Calculated properties

At the DFT (r2SCAN) level, rhombohedral Sc<sub>2</sub>TeSe (space group R-3m) shows a theoretical band gap of 0.00 eV.
At the DFT (PBE) level, NaI (space group Fm-3m) shows a theoretical band gap of 3.57 eV. In the lab, it shows a band gap of 5.9 eV (at an uncertain temperature).
At the DFT (PBEsol) level, monoclinic HfZrSn<sub>2</sub>Se<sub>8</sub> (space group C2) shows a minimum first-shell distance around Sn of 2.551 Å and a d<sub>max</sub> from Sn to its first coordination shell of 2.555 Å.
At the r²SCAN+rVV10 level, tetragonal Sc<sub>2</sub>TaVO<sub>8</sub> (space group I-4) shows a cell volume per atom of 10.6 Å^3/atom.
At the DFT (PBEsol) level, orthorhombic Cs<sub>2</sub>PbO<sub>3</sub> (space group Cmc2<sub>1</sub>) (at 1 GPa) (remark: without LO-TO splitting) shows an ω<sub>max</sub>(Γ) of 576 1/cm.
According to DFT (PBEsol), GeSi4C5 (space group I-4) (remark: doubtful) has an average electron effective mass of 0.30 mₑ.
According to DFT (r2SCAN), CuAu-ordered Ga<sub>2</sub>SbAs (space group P-4m2) (+1.5% biaxial strain in the (100) plane) has a lattice parameter c of 5.991 Å, a crystal density of 5.303 g/cc, an avg. NN distance r<sub>NN</sub> of 2.543 Å, a minimum first-shell distance around As of 2.508 Å, a d<sub>max</sub> from As to its first coordination shell of 2.530 Å and a relative change in the (100) interplanar spacing of -0.711 %.
At the HSE06@PBE level, cubic K<sub>3</sub>LaCl<sub>6</sub> (space group Fm-3m) shows a theoretical band gap of 5.77 eV.
According to AM05, Ta2NbWO8 (space group C2/m) (+1.2% biaxial strain in the (001) plane) has a theoretical band gap of 0.00 eV.
According to PET-OMAD-S+D3(BJ) (machine-learned potential), In2PAs (space group Pmm2) has a formation enthalpy of -0.14 eV per atom.
According to SCAN, cubic Au<sub>3</sub>Ga (space group Pm-3m) has a formation enthalpy of -0.03 eV per atom.
At the DFT (PBEsol) level, monoclinic Hf<sub>4</sub>AuAgAl<sub>6</sub> (space group C2/m) (-2% biaxial strain in the (001) plane) shows a theoretical band gap of 0.00 eV.
According to DFT (PBEsol), rhombohedral NaSbSeTe (space group R3m) (remark: without LO-TO splitting) has an ω<sub>max</sub>(Γ) of 178 1/cm.
At the HSE06@PBE level, a nanosheet of GeSnO<sub>2</sub> shows a theoretical band gap of 3.56 eV.
At the DFT (PBE) level, monoclinic HfZrCuP (space group P2<sub>1</sub>/m) shows a crystal density of 8.936 g/cc, an avg. NN distance r<sub>NN</sub> of 2.522 Å, a cell length a of 5.276 Å, a unit-cell edge length b of 3.640 Å, a lattice parameter c of 7.516 Å and an interaxial angle β in the conventional cell of 110.3 °.
According to MACE-MPA-0 (machine-learned potential), orthorhombic Al<sub>3</sub>PAs<sub>2</sub> (space group Imm2) has a cell volume per atom of 22.4 Å^3/atom.
At the PBE+D3(BJ) level, rhombohedral SnSeTe (space group R3m) shows a D(E) averaged from about 0.2 eV below to about 0.2 eV above E<sub>F</sub> of 0.599 states/eV per atom and a Fermi velocity averaged over the Fermi surface of 6.660 10⁵ m/s.
At the SevenNet-l3i5 (machine-learned potential) level, monoclinic Cd<sub>6</sub>SSe<sub>5</sub> (space group P2/m) shows a formation enthalpy of -0.48 eV per atom.
At the DFT (PBEsol) level, Ga2PN (space group P-4m2) (at 4 GPa) shows a lowest optical-branch frequency at the BZ center (negative for an imaginary mode) of 126.2 1/cm.
At the DFT (PBEsol) level, cubic FePtPd<sub>2</sub> (space group Fm-3m) shows a magnetic moment per atom of 0.97 Bohr magnetons per atom.
According to DFT (PBE), monoclinic Ti<sub>4</sub>NbN<sub>5</sub> (space group C2/m) has a formation enthalpy of -1.59 eV per atom.
At the MACE-MPA-0 (machine-learned potential) level, orthorhombic SrPbTi<sub>2</sub>O<sub>6</sub> (space group Pmm2) (+1.6% biaxial strain in the (100) plane) shows a cell volume per atom of 13.1 Å^3/atom.
At the MACE-MPA-0 (machine-learned potential) level, monoclinic Sc<sub>2</sub>InAlN<sub>4</sub> (space group P2/m) (+0.75% uniaxial strain along [001]) shows a cell volume per atom of 11.1 Å^3/atom.
At the DFT (PBEsol) level, tetragonal PbF<sub>2</sub> (space group P4<sub>2</sub>/mnm) shows a theoretical band gap of 3.63 eV. Experimentally, PbF2 (Fm-3m) has a band gap of 5.84 eV (298 K, reflectance).
According to DFT (PBEsol), orthorhombic PtPd<sub>2</sub> (space group Immm) has a theoretical band gap of 0.00 eV.
At the DFT (LDA) level, orthorhombic Ru<sub>3</sub>RhCo<sub>2</sub>Al<sub>6</sub> (space group Cmmm) shows a D(E) averaged from about 0.4 eV below to about 0.4 eV above E<sub>F</sub> of 0.628 states/eV per atom.
According to SevenNet-0 (machine-learned potential), Ca2BiTaO6 (space group I4/m) (remark: without LO-TO splitting) has an ω<sub>max</sub>(Γ) of 788 1/cm.
At the LAK level, pyrochlore Y<sub>2</sub>Ge<sub>2</sub>O<sub>7</sub> (+2.4% uniaxial strain along [111], other dimensions held) shows a theoretical min. direct gap of 4.319 eV.
According to DFT (r2SCAN), murdochite-type Ni<sub>6</sub>MnO<sub>8</sub> (remark: not the ground state) has a formation enthalpy of -1.29 eV per atom.
At the DFT (PBEsol) level, orthorhombic NbZr<sub>3</sub>Si<sub>4</sub> (space group Pmmm) (on the lattice of NbTi3Si4) shows a theoretical band gap of 0.00 eV.
At the PET-MAD-S 1.6 (machine-learned potential) level, HfIrSi2 (space group Pmn21) shows a lowest optical-branch frequency at the BZ center (negative for an imaginary mode) of 91.22 1/cm.
According to DFT (PBEsol), orthorhombic In<sub>5</sub>Sc<sub>3</sub>N<sub>8</sub> (space group Cmm2) (+0.75% biaxial strain in the (010) plane) has a cell volume per atom of 15.1 Å^3/atom.